Formula & Space group & Case & Theory & Remark & Result & expt. \\
\hline
MoPtPdNi & #99 & - & r²SCAN & - & lattice parameter along the a axis 2.722 Å; cell length c 7.544 Å; mass per unit volume 13.55 g/cm^3; average nearest-neighbor distance 2.617 Å; shortest interatomic distance 2.557 Å & - \\
Rh$_3$CuZn$_2$ & #65 & - & HSE06 & doubtful: it includes the strain energy of another functional's geometry & formation energy per atom -0.28 eV atom⁻¹ & - \\
CaBiO$_2$Cl & #11 & (010) facet, 4.1 Å thick & r²SCAN & - & surface energy γ 0.54 J m-2 & - \\
ordered GaAs$_{0.4}$Sb$_{0.6}$ & #8 & neutral As antisite on the Sb site (site 1 of 3), 30-atom supercell, referenced to the pure elements & r²SCAN & - & ΔE$_f$ -0.47 eV & - \\
Ti$_4$N$_3$ & #139 & neutral N monovacancy (site 1 of 2), calculated in a cell of 35 atoms & N12 & - & electronic density of states near the Fermi level (within about 0.4 eV) 0.639 states/eV per atom & - \\
GaNbO4 & P2/c & - & MACE-MPA-0 (machine-learned potential) & - & V/N 11.1 A^3/atom & GaNbO4 (C2): volume = 12.59 Å³/atom (diffraction) \\
Rb$_2$NaP & #194 & - & GGA-PBEsol & doubtful & harmonic average of the effective mass of holes over crystal directions 1.055 mₑ & - \\
Ga$_6$N$_2$P$_3$As & #8 & - & LDA & - & calculated energy gap 0.00 eV & - \\